compound; space group; case; functional; remark; result; lab value
trigonal Si2O3Cl2; P321, No. 150; -; r²SCAN+rVV10; -; "density 1.80 g/cm³; energy above competing phases 36 meV/atom; cohesive energy 5.44 eV/atom"; -
cubic platinum scandium oxide (Pt2Sc2O7); Fd-3m, No. 227; ion: Cu, by: interstitial, directions: 1; r²SCAN (on a learned potential's structures, which DFT didn't relax again where its forces were small, with any size correction from that potential's own relaxations); -; migration barrier for interstitial Cu 2.17 eV; -
monoclinic TaLaO4; -; -; r²SCAN+U, scaled to measurement; -; energy of Mn⁴⁺'s ²E line from r2SCAN+U 1.79 eV; -
chalcopyrite ZnSiP2; I-42d; -; r²SCAN+rVV10; -; energy of formation -0.40 eV/atom; formation enthalpy = -123.9 kJ/mol
HfO2: monoclinic HfO2 with 1 O and 3 H added, in charge state −1, structure 9beda6; -; -; our DFT code (PBEsol); -; energy from the start -1.65 eV; -
trigonal Hf2PON; P3m1, No. 156; -; DFT-r2SCAN; -; bulk modulus 192 GPa; -
monoclinic MgWO4·2H2O; P21/c, No. 14; -; DFT-r2SCAN; -; "density 3.71 g/cm³; energy above competing phases 19 meV/atom; cohesive energy 4.84 eV/atom"; -
BaTh2Pt3; Cmcm; -; DFT-PBE; -; net moment 0.00 μB/atom; -
Cr³⁺:Cs2KInF6 (p = 6 GPa); -; -; VASP and PySCF (embedded CASSCF); -; "²E level 2.444 eV; Stokes shift of ⁴T2 0.312 eV; emission energy 1.502 eV"; -
GdHTe; P-6m2; -; DFT-r2SCAN; -; volume 20.1 Å³/atom; -
tetragonal ThNi2 intermetallic; P4/nmm, No. 129; -; DFT-PBE; -; "density 10.72 g/cm³; energy above competing phases 43 meV/atom; cohesive energy 5.68 eV/atom; states at Fermi level 0.51 per eV per atom"; -
GaP doped to 10^17.45 cm⁻³ with zinc, grown at 1000 °C in 10^−1 bar of hydrogen with the anion chemical potential a fraction 0.8 of the way from the anion-poor to the anion-rich limit, and subsequently annealed at 550 °C; -; -; VASP (PBEsol); -; "log10 of the holes per cm³ 17.40; log10 of the compensating charge per cm³ 15.34; supersaturation -1.13 eV"; -
hexagonal ThAuSn intermetallic; P63mc, No. 186; (10-12) slab; r²SCAN+rVV10; -; surface energy 1.08 J/m2; -
tetragonal LuMg2 intermetallic; I4/mmm, No. 139; -; DFT-r2SCAN; -; net moment 0.00 μB/atom; -
CuBeGaCl6; Cc; -; DFT-r2SCAN; -; calculated band gap 2.50 eV; -
NV (q = −1) in diamond; -; -; r²SCAN energies of spin-polarised determinants; -; zero-spin state above the triplet 0.29 eV; -
SrLaH5; C2/m; -; DFT-r2SCAN; -; "density 4.14 g/cm³; energy above competing phases 7 meV/atom; cohesive energy 3.16 eV/atom"; -
orthorhombic cobalt rhodium iridium phosphide (CoRh3Ir2P3); Pmmm, No. 47; (100) slab; DFT-r2SCAN; -; "adsorption energy of N by r2SCAN -0.71 eV; adsorption energy of O by r2SCAN -0.29 eV; adsorption energy of N less that of O by r2SCAN -0.42 eV"; -
Cu2ZnSiSe4; Pnma; -; r²SCAN+rVV10; -; volume 21.2 Å³/atom; -
K3Cu3Sb2; R-3m; -; DFT-HSE06; -; calculated band gap 1.82 eV; -
triclinic OsSi4P4(001); P1, No. 1; -; r²SCAN+rVV10; -; "semilocal ionisation energy 5.61 eV; semilocal electron affinity 4.02 eV"; -
cubic thorium selenide (ThSe); Pm-3m, No. 221; -; DFT-r2SCAN; -; volume 24.6 Å³/atom; ThSe (Fm-3m): volume = 25.19 Å³/atom (diffraction)
Na3POS3; R3m; compare: structure; PBE against the same structure; -; energy in PBE above the lower structure in its try's report 28 meV per atom; -
Ba2Pd2H; Amm2; -; DFT-r2SCAN; -; energy of formation -0.51 eV/atom; -
vacancy-ordered double perovskite Cs2SnCl6; Fm-3m; -; r²SCAN+rVV10; -; mean electron mass 0.57 m_e; -
La2BeTiO6; R-3; -; DFT-r2SCAN; -; "density 6.48 g/cm³; cohesive energy 6.75 eV/atom"; -
diamond cubic Si; Fd-3m; (100) surface; DFT-r2SCAN; -; surface energy 1.49 J/m2; surface energy = 1.36 J/m² (diamond, single crystal, (100) face)
orthorhombic barium molybdenum phosphide (BaMo4P4); Cmmm, No. 65; (100) slab, another cut; DFT-PBE; -; surface energy 0.72 J/m2; -
orthorhombic PrHoAl4 intermetallic; Immm, No. 71; -; DFT-r2SCAN; -; "density 5.22 g/cm³; energy above competing phases 50 meV/atom; states at Fermi level 0.40 per eV per atom"; -
nordenskiöldine (CaSnB2O6); -; -; DFT-HSE06; -; calculated band gap 5.96 eV; -
BP (dopant: Be, doping density: 10^19.8/cm³, growth: 1100 °C at anion share 0.45); -; -; VASP (PBEsol with hybrid band edges); in holes, at the solubility limit; log10 of the doping limit per cm³ 18.71; -
trigonal sodium calcium bismuth chloride (NaCaBiCl6); P312, No. 149; -; r²SCAN+rVV10; -; calculated least direct gap 4.28 eV; -